First-principles data

Within HSE, Sr2Ta2O7 (C2/m) is found to have a computed band gap of 6.14 eV. Experiment gives Sr2Ta2O7 (Cmcm) a band gap of 4.6 eV (powder).

Zr5VC2N4 (P-6m2) was studied in PBEsol+DMFT, where its computed band gap equals 0.00 eV.

Within DFT-LDA, Li2CaOS (P4/mmm) is found to have a computed band gap of 2.55 eV.

Within HSE, Fr2AgBiBr2Cl4 (I4/mmm) is found to have a computed band gap of 2.50 eV.

cubic perovskite KTaO3 was studied in HSE, where its computed band gap equals 3.47 eV. Measurements on KTaO3 (Pm-3m) find a band gap of 3.6 eV (perovskite).

half-Heusler TiPtGe was studied in evGW0@r²SCAN, where its computed band gap equals 1.42 eV.

Within HISS, HfFe2Pd9 (P-3m1) (remark: not the ground state) is found to have a computed band gap of 0.00 eV.

Within HSE, MgLi2SiSe4 (Pmn2_1) is found to have a computed band gap of 3.49 eV.

Na2HgSiS4 (I-42m) (lattice parameters set to Na2HgSiSe4 values) was studied in HSE, where its computed band gap equals 1.74 eV.

Within GW (G0W0@PBEsol), stannite Cu2CdSiTe4 (+1.5% equibiaxial strain in (001)) is found to have a computed band gap of 0.78 eV.

In5N2PSbAs (Cm) was studied in rev-vdW-DF2, where its computed band gap equals 0.00 eV.

CaAl2S4 (I422) was studied in evGW@r²SCAN, where its computed band gap equals 5.90 eV. Experiment gives CaAl2S4 (Fddd) a band gap of 4.63 eV (single crystal, 300 K, optical energy gap).

Within r²SCAN, Al3GaTiO8 (Cm) is found to have a computed band gap of 2.98 eV.

AlN (Fm-3m) was studied in r²SCAN+D3(BJ), where its computed band gap equals 5.68 eV. When AlN (wurtzite, P63mc) is measured, the band gap is 6.2 eV (300 K, direct).

Within rVV10, Hf3S2SeTe3 (R3) is found to have a computed band gap of 0.00 eV.

Fr2Tl2I3Br (Pm) (under uniaxial strain of +2% in the [001] direction, other dimensions fixed) was studied in LC-ωPBE, where its computed band gap equals 8.34 eV.

Ba4BiSb3O10 (P1) was studied in r²SCAN, where its computed band gap equals 2.28 eV.

Within PBE0, Cu2NiSiO4 (P2/m) is found to have a computed band gap of 3.76 eV.

InAl2As3 (Imm2) (-2.4% biaxial strain in the (001) plane) was studied in AK13, where its computed band gap equals 2.29 eV.

Ga3BNP3 (Cm) was studied in DFT-LDA, where its computed band gap equals 0.00 eV.

Within HSE, Ti2Ta2Ru (I4/mmm) is found to have a computed band gap of 0.00 eV.

Within HSE, alpha-Si3N4 (shear strain of +2.25% between the [0001] and [11-20] directions) is found to have a computed band gap of 6.09 eV. Experiment gives unstrained Si3N4 (P31c) an optical gap of 5.6 eV (powder, diffuse reflectance edge).

PbSn3Se4 (Cmmm) was studied in revTPSS, where its computed band gap equals 0.00 eV.

Within HSE, SrCu2Te2 (P-3m1) is found to have a computed band gap of 1.84 eV.